compound  space group  system  method  cell volume per atom [Å3/atom]  experimental value
orthorhombic ScNbSi2  Pmc2_1, no. 26  -  DFT (PBE)  16  -
hexagonal AgCu2Sn  P-6m2, no. 187  -1.6% biaxial strain parallel to (0001)  PET-OMAD-S (machine-learned potential)  17  -
trigonal ordered Sn0.5Si0.5C  P3m1, no. 156  -2.25% biaxial strain parallel to (0001)  DFT-LDA  12  -
InAl3N4  Cm  +0.5% uniaxial strain along [001]  PET-OMAD-S (machine-learned potential)  12  -
CsCl-type cesium auride  Pm-3m, no. 221  -  PET-OMat-S+D3(BJ) (machine-learned potential)  38  volume 38.71 Å³/atom (diffraction)
AlPS4  I222  +1.6% biaxial strain in the (001) plane  DFT-LDA  23  unstrained AlPS4 (P222): volume 23.99 Å³/atom (diffraction)
orthorhombic In2NAs  Pmn2_1, no. 31  +2.4% biaxial strain parallel to (001)  PW91  22  -
orthorhombic silicon diselenide  Ibam, no. 72  -  rev-vdW-DF2  28  volume 28.28 Å³/atom (diffraction)